1. Cu6Sc5Mg (space group Immm): optPBE-vdW (remark: doubtful: it includes the strain energy of another functional's geometry) ΔH_f -0.28 eV/atom
2. Fe4Co4Ni5 (space group I4/m): PBEsol average volume per atom 10.7 Å³ per atom
3. chromium monogermanide, (10-10)-oriented slab, slab thickness of about 12 Å: PBEsol work function Φ 4.62 eV
4. Al2GaInP4 (space group I-4), neutral In self-interstitial (In_i), 32-atom supercell, elemental reference states: HSE06 (remark: doubtful: it includes the strain energy of another functional's geometry) defect formation enthalpy ΔH_f 5.47 eV
5. AgAuLaGe2 (space group I-4m2), (100) surface, 4.4 Å thin film: PBEsol work function Φ 4.05 eV
6. triiron silicide (space group Fm-3m), substitutional Au impurity at the Si site (AuSi), 1 in every 8 substituted: r2SCAN substitutional energy 2.12 eV
7. BiAgCa (space group P63mc), (10-10) surface, 16.7 Å thin film: BEEF-vdW computed band gap E_g 0.00 eV
8. Ba6S5Te (space group C2/m), substitutional Bi impurity at the Te site (BiTe), 1 in every 4 substituted: HSE06+SOC computed HOMO-LUMO energy gap ΔE_HL 0.977 eV
9. HfSc2Mg (space group P4/mmm), (110) surface, 6.8 Å thin film: r2SCAN+SOC D(E) averaged from about 0.2 eV below to about 0.2 eV above E_F 1.404 states/eV per atom
10. NbRb2F6 (space group P-3m1): r2SCAN unit-cell parameter a 6.166 angstrom, c-axis lattice parameter 4.562 angstrom; vs experimental value: a = 6.071, c = 4.801 Å (293 K, diffraction)
11. GaZn2Sc3 (space group P-3m1), (11-20) surface, 9.3 Å thin film: LDA (VWN) (remark: doubtful: it includes the strain energy of another functional's geometry) surface energy γ 1.56 J/m^2
12. NbTaNa2O6 (space group R3): r2SCAN (remark: doubtful: two programs disagree under PBEsol) reciprocal of the direction-averaged inverse hole effective mass 3.987 m₀
13. CmCl3 (space group P63/m): BLYP+U largest on-site spin moment 6.863 Bohr magnetons
14. Co3TaTi2 (space group P4/mmm), substitutional Hf impurity at the Ti site (HfTi), 1 in every 8 substituted: PBEsol (remark: doubtful: the cells may be in different spin or electronic states, so their differences needn't come from the stated change) spin polarization near E_F -0.37 %, net spin magnetization integrated over the cell 0.152 Bohr magnetons, largest on-site spin moment 0.211 Bohr magnetons
15. Co3Fe3Mn (space group R3m), (11-20) surface, 6.1 Å thin film: r2SCAN (remark: doubtful) work function Φ 4.02 eV
16. SnPdBaSi2 (space group I4mm), neutral Pd-on-Si antisite (PdSi), supercell size: 25 atoms: r2SCAN mean outward NN displacement Δr around the defect 0.086 angstrom, largest displacement of a host atom 0.212 angstrom